Simulation summary

Hg2BeTe3 in Imm2; r2SCAN+rVV10; flatness of the equilibrium shape: 1.02
CdS in P6222; r2SCAN meta-GGA; volume: 22.5 Å³ per atom [experiment: CdS (F-43m): volume 24.81 Å³/atom (diffraction)]
FeTa2S6 in Cm, (001) surface, no spin; r2SCAN+rVV10; surface energy: 0.19 J/m²
Ir$_{2}$Mn in Immm, no. 71; r2SCAN, by a search for non-collinear orders; net moment with spins free to turn: 0.00 μB per formula unit